Calculated properties

According to r²SCAN+rVV10, iodine replacing sulfur in rock-salt PbS (1 in every 16 substituted) has a lattice constant a of 5.995 Å, an average of the 6 shortest interatomic distances from the doping site of 3.207 Å and a volumetric strain based on volume per atom of 2.452 %.

At the GGA-PBEsol level, LiGaPb₂O₆ (space group #162) shows a lattice constant a of 5.390 Å and a c lattice constant of 4.709 Å.

At the r²SCAN level, Ag substituting for Cu (site 1 of 4) in Mg3YCu8 (space group Cm) (1 in 24) shows a lattice constant a of 8.634 Å, a lattice parameter b of 4.978 Å, a c lattice constant of 8.810 Å, an average of the 6 shortest interatomic distances from the doping site of 2.633 Å and a volumetric strain based on volume per atom of 1.386 %.

At the r²SCAN level, a 2D sheet of BiSeBr shows a lattice constant a of 4.154 Å and a thickness excluding van der Waals radii of 3.444 Å.

According to GGA-PBEsol, EuPt2 (space group Fd-3m) has a lattice constant a of 7.660 Å, a density of 16.02 g/cm^3, an average distance from each atom to its closest neighbor of 2.864 Å and a mean interatomic distance between platinum and its 6 nearest neighbouring atoms of 2.708 Å. As measured, it has a = 7.641 Å (diffraction).

According to r²SCAN, tetragonal Pt₂Si has a lattice constant a of 3.942 Å and a c lattice constant of 5.965 Å. Experiment gives it a = 3.93, c = 5.92 Å (ZrH2 type).

According to GGA-PBEsol, IrNi₂AgO₆ (space group #146) has a lattice constant a of 5.076 Å and a c lattice constant of 13.88 Å.

At the r²SCAN level, Cd₂Zn₄S₃Se₃ (space group #156) shows a lattice constant a of 3.992 Å and a c lattice constant of 19.97 Å.

According to GGA-PBEsol, iron replacing cobalt (next to 9 Co and 3 Cu) in Co₃Ni₃Cu (space group #160) (with 8.33% iron) has a lattice constant a of 2.454 Å, a c lattice constant of 42.38 Å, an average of the 12 shortest interatomic distances from the doping site of 2.467 Å and a volumetric strain based on volume per atom of 0.041 %.

According to r²SCAN, nitrogen replacing carbon (next to 4 W) in W₂TiSiC₄ (space group #156) (1 in every 16 substituted) has a lattice constant a of 3.203 Å, a c lattice constant of 10.97 Å, an average of the 4 shortest interatomic distances from the doping site of 2.012 Å and a volumetric strain based on volume per atom of -0.341 %.

At the r²SCAN level, Cd substituting for Hg in K2HgGeI6 (space group R3) (1 in 4) shows a lattice constant a of 8.323 Å, a c lattice constant of 22.04 Å, an average of the 3 shortest interatomic distances from the doping site of 2.875 Å and a volumetric strain based on volume per atom of -4.614 %.

According to r²SCAN, ZrPdIn₅ (space group #123) has a lattice constant a of 4.652 Å and a c lattice constant of 7.168 Å.

At the r²SCAN level, sulfur replacing phosphorus in BaIrP (space group #198) (1 in every 8 substituted) shows a lattice constant a of 6.495 Å, an average of the 3 shortest interatomic distances from the doping site of 2.358 Å and a volumetric strain based on volume per atom of -0.295 %.

According to r²SCAN, platinum replacing germanium in Heusler FeCo₂Ge (space group #225) (1 in every 8 substituted) has a lattice constant a of 5.712 Å, an average of the 8 shortest interatomic distances from the doping site of 2.543 Å and a volumetric strain based on volume per atom of 0.464 %.

At the r²SCAN level, Al substituting for In (4-fold site) in Au2CuIn2Sn (space group P-4m2) (1 in 8) shows a lattice constant a of 4.527 Å, a c lattice constant of 6.332 Å, an average of the 4 shortest interatomic distances from the doping site of 2.559 Å and a volumetric strain based on volume per atom of -1.817 %.

According to r²SCAN, W substituting for Rh (12-fold site) in Rh2Al5 (space group P63/mmc) (1 in 8) has a lattice constant a of 7.907 Å, a c lattice constant of 7.921 Å, an average of the 12 shortest interatomic distances from the doping site of 2.715 Å and a volumetric strain based on volume per atom of 1.380 %.

According to r²SCAN, Ta₂Al (space group #141) has a lattice constant a of 3.972 Å, a c lattice constant of 26.04 Å, a density of 12.58 g/cm^3, an average distance from each atom to its closest neighbor of 2.809 Å and a shortest interatomic distance d_min of 2.809 Å. As measured, Ta2Al (P42/mnm) has a density of 12.774 g/cm³ (X-ray).

According to r²SCAN, iridium replacing germanium in kesterite-type Cu₂ZnGeS₄ (1 in every 4 substituted) has a lattice constant a of 5.318 Å, a c lattice constant of 10.45 Å, an average of the 4 shortest interatomic distances from the doping site of 2.267 Å and a volumetric strain based on volume per atom of -0.324 %.

At the r²SCAN level, ruthenium replacing iron in FeCo₂NiB₄ (space group #6) (1 in every 4 substituted) shows a lattice constant a of 3.920 Å, a lattice parameter b of 3.067 Å, a c lattice constant of 5.176 Å, an average of the 7 shortest interatomic distances from the doping site of 2.163 Å and a volumetric strain based on volume per atom of 1.926 %.

At the GGA-PBEsol level, bismuth replacing tellurium in Cu₄MnTe₄ (space group #121) (1 in every 16 substituted) shows a lattice constant a of 5.837 Å, a c lattice constant of 11.85 Å, an average of the 5 shortest interatomic distances from the doping site of 2.650 Å and a volumetric strain based on volume per atom of 0.310 %.

At the r²SCAN level, Mn substituting for Fe (13-fold site) in Fe4Co2SnSi (space group P-4m2) (1 in 16) shows a lattice constant a of 4.067 Å, a c lattice constant of 5.887 Å, an average of the 13 shortest interatomic distances from the doping site of 2.654 Å and a volumetric strain based on volume per atom of 0.699 %.

At the r²SCAN level, platinum replacing palladium (6-fold site) in Pd₁₆Se₇ (space group #217) (1 in every 32 substituted) shows a lattice constant a of 9.254 Å, an average of the 6 shortest interatomic distances from the doping site of 2.651 Å and a volumetric strain based on volume per atom of -0.071 %.

At the r²SCAN level, mercury replacing aluminum (site 1 of 2) in Al₄Zr₂C₅ (space group #12) (1 in every 12 substituted) shows a lattice constant a of 5.823 Å, a lattice parameter b of 3.362 Å, a c lattice constant of 14.01 Å, an average of the 4 shortest interatomic distances from the doping site of 2.266 Å and a volumetric strain based on volume per atom of 2.770 %.

According to r²SCAN, CoNiSi (space group #62) has a lattice constant a of 4.921 Å, a lattice parameter b of 3.651 Å, a c lattice constant of 6.989 Å, a density of 7.707 g/cm^3, an average distance from each atom to its closest neighbor of 2.284 Å and a shortest interatomic distance d_min of 2.280 Å. In experiments on it, a = 4.964 Å (powder, Guinier X-ray diffraction, on the paper's own axes).

At the r²SCAN level, Sc₆MnAs₂ (space group #189) shows a lattice constant a of 7.274 Å and a c lattice constant of 3.884 Å.

At the GGA-PBEsol level, Au substituting for Ag (site 3 of 3) in CoAg (space group P-3m1) (16.7% Au) shows a lattice constant a of 2.686 Å, a c lattice constant of 26.34 Å, an average of the 12 shortest interatomic distances from the doping site of 2.771 Å and a volumetric strain based on volume per atom of 0.585 %.

According to GGA-PBEsol, mercury replacing gallium in Ba₂InGaO₅ (space group #46) (1 in every 4 substituted) has a lattice constant a of 15.85 Å, a lattice parameter b of 6.080 Å, a c lattice constant of 5.924 Å, an average of the 4 shortest interatomic distances from the doping site of 2.190 Å and a volumetric strain based on volume per atom of 2.147 %.

According to r²SCAN+D3(BJ), Te substituting for Se (site 2 of 2) in SeS (space group P212121) (1 in 16) has a lattice constant a of 6.819 Å, a lattice parameter b of 7.388 Å, a c lattice constant of 8.486 Å, an average of the 2 shortest interatomic distances from the doping site of 2.420 Å and a volumetric strain based on volume per atom of 1.063 %.

According to r²SCAN, RhAgP2O8 (space group C2/m) has a lattice constant a of 7.969 Å, a lattice parameter b of 5.208 Å, a c lattice constant of 6.946 Å, a density of 4.623 g/cm^3, an average distance from each atom to its closest neighbor of 1.613 Å and a mean interatomic distance between silver and its 2 nearest neighbouring atoms of 2.079 Å.

According to r²SCAN, Ir₂CoNi (space group #139) has a lattice constant a of 3.781 Å and a c lattice constant of 7.141 Å.

According to r²SCAN+D3(BJ), HfTiSSe₂Te (space group #6) has a lattice constant a of 6.347 Å, a lattice parameter b of 3.657 Å, a c lattice constant of 6.366 Å, a density of 6.114 g/cm^3, an average distance from each atom to its closest neighbor of 2.561 Å and a mean interatomic distance between hafnium and its 6 nearest neighbouring atoms of 2.639 Å.

At the r²SCAN level, Ga7AlP2Sb6 (space group R3m) shows a lattice constant a of 4.230 Å and a c lattice constant of 82.71 Å.